DFT results

| compound | symmetry | system | method | V/N [A^3/atom] | experiment |
|---|---|---|---|---|---|
| Co2SiO4 | Pnma, orthorhombic | - | r2SCAN+U | 10.6 | volume 10.51 Å³/atom (55 K, diffraction) |
| Ca3Si2B14 | I4/mmm, tetragonal | no spin | r²SCAN | 10.7 | - |
| Mg3Rh | C2/m | - | r²SCAN | 18.2 | Mg3Rh (P63cm): volume 18.62 Å³/atom (diffraction) |
| ZnCdCl4 | C2/m, monoclinic | - | r2SCAN+rVV10 | 22.8 | - |
| CuAgK2O4 | Pmmm, orthorhombic | - | r2SCAN+rVV10 | 14.5 | - |
| RuSi2P4 | Cm, monoclinic | - | r²SCAN | 16.4 | - |
| BiBa2Rb3I4 | P2/m, monoclinic | - | r²SCAN | 49.9 | - |
| ReC | Pmma | - | GGA-PBE | 13.7 | - |
| ZrBH | Cmcm, orthorhombic | - | GGA-PBE | 9.9 | - |
| Lu3S3I2Br | Pmmn, orthorhombic | - | GGA-PBE | 36.2 | - |
| Sr2NCl | R-3m, rhombohedral | - | r²SCAN | 23.0 | volume 22.81 Å³/atom (diffraction) |
| V4K2O11 | C2/m, monoclinic | no spin | r2SCAN+U | 23.0 | - |